{"formula": "ZrNb", "sg": "P4/nmm", "case": "(001)-oriented surface", "xc": "r²SCAN", "surface energy per unit area [J/m^2]": 1.30}
{"formula": "alpha-GaPO4", "experiment": "volume = 12.74 Å³/atom (293 K, diffraction)", "xc": "r²SCAN", "mean atomic volume [Å³/atom]": 12.8}
{"formula": "Y4BeI5", "sg": "C2/m", "xc": "r²SCAN", "ρ [g/cc]": 4.96, "signed distance to the hull of all other phases (positive above) [meV/atom]": 1, "cohesive energy [eV/atom]": 3.81, "electronic DOS g(EF) [per eV per atom]": 0.33}
{"formula": "Ti15Sb", "sg": "P-6m2", "case": "no spin", "xc": "r²SCAN", "ΔEf [eV/atom]": -0.07}
{"formula": "ordered Mg0.75Cd0.25S", "sg": "R-3m", "xc": "r2SCAN+rVV10", "K0 [GPa]": 83}
{"formula": "CaMg15B144N16", "sg": "R3m", "xc": "r²SCAN", "total magnetic moment per atom [Bohr magnetons per atom]": 0.00}
{"formula": "AgCd2GaSe2S2", "sg": "Cm", "case": "neutral vacancy on the Cd sublattice, Cd-rich", "xc": "r2SCAN+rVV10", "formation energy E_f [eV]": 2.45}
{"formula": "Ti3N2", "sg": "R-3c", "case": "(11-23)-oriented surface", "xc": "r²SCAN", "r2SCAN molecular adsorption energy of H2O [eV]": -1.37}
{"formula": "K2HfTe3", "sg": "P21/m", "xc": "HSE06", "calculated direct band gap [eV]": 1.27, "calculated E_gap with SO coupling [eV]": 1.09}
{"formula": "chalcopyrite AgInS2", "sg": "I-42d", "case": "neutral vacancy on the S sublattice, S-rich", "xc": "r²SCAN", "formation energy E_f [eV]": 2.14}
{"formula": "Y3ScO6", "sg": "Ia-3", "xc": "r2SCAN+rVV10", "ρ [g/cc]": 4.82, "signed distance to the hull of all other phases (positive above) [meV/atom]": 29, "cohesive energy [eV/atom]": 7.33}
{"formula": "Ga2Se3", "sg": "R-3m", "xc": "r2SCAN+D4", "total magnetic moment per atom [Bohr magnetons per atom]": 0.00}
{"formula": "Mg2HgZnS4", "sg": "I-42m", "xc": "r²SCAN", "elongation of the equilibrium crystal habit": 1, "degree of flatness of the equilibrium particle shape": 1.02, "largest {hkl} Wulff area fraction [%]": 65, "area-averaged γ of the equilibrium crystal shape (ECS) [J/m^2]": 0.529, "formation energy of a 5 nm nanoparticle [eV/atom]": -1.016, "equilibrium morphology sphericity": 0.91}
{"formula": "Ba3VO5", "sg": "I4/mcm", "case": "(100)-oriented surface", "xc": "r2SCAN+U+rVV10", "surface energy per unit area [J/m^2]": 0.87}
{"formula": "diamond-cubic Ge", "sg": "Fd-3m", "case": "interstitial Li", "xc": "a hydrogen-like model (on r2SCAN's band mass)", "remark": "a hydrogen-like estimate", "donor depth below Ec [eV]": 0.01, "energy separation between the deepest defect level and the nearest band edge [eV]": 0.01}
{"formula": "Hf3Cu4", "sg": "I4/mmm", "xc": "r²SCAN", "ρ [g/cc]": 11.77, "signed distance to the hull of all other phases (positive above) [meV/atom]": 38, "cohesive energy [eV/atom]": 5.10, "electronic DOS g(EF) [per eV per atom]": 0.37}
{"formula": "Sc4C3", "sg": "I-43d", "xc": "r2SCANh", "calculated direct band gap [eV]": 1.04, "ρ [g/cc]": 3.84, "signed distance to the hull of all other phases (positive above) [meV/atom]": -48}
{"formula": "Pd2CdSi", "sg": "Cmcm", "xc": "r²SCAN", "ρ [g/cc]": 9.26, "cohesive energy [eV/atom]": 3.99, "electronic DOS g(EF) [per eV per atom]": 0.213}
{"formula": "MnGaSi", "sg": "I4mm", "xc": "r²SCAN", "ρ [g/cc]": 6.99, "signed distance to the hull of all other phases (positive above) [meV/atom]": 162, "cohesive energy [eV/atom]": 3.65}
{"formula": "In2Bi", "sg": "P6_3/mmc", "case": "(11-20)-oriented surface", "xc": "RPBE", "remark": "relaxed again to a volume 10% larger than its try's", "RPBE adsorption energy of CO [eV]": -0.01, "RPBE adsorption energy of COOH [eV]": 0.26, "ΔE_CO* − ΔE_COOH* calculated with RPBE [eV]": -0.28}
{"formula": "HgTl2O", "sg": "R3m", "xc": "vdW-DF-cx", "total magnetic moment per atom [Bohr magnetons per atom]": 0.00}
{"formula": "Na2HfSi2O7", "sg": "P-1", "xc": "r2SCAN+rVV10", "ΔEf [eV/atom]": -3.06}
{"formula": "Sr3GaAlP4", "sg": "C2", "case": "(101)-oriented surface", "xc": "r2SCAN+rVV10", "surface energy per unit area [J/m^2]": 0.66}
{"formula": "Zr2CuGe4", "sg": "Cmcm", "case": "(111) surface", "xc": "r²SCAN", "surface energy per unit area [J/m^2]": 1.54}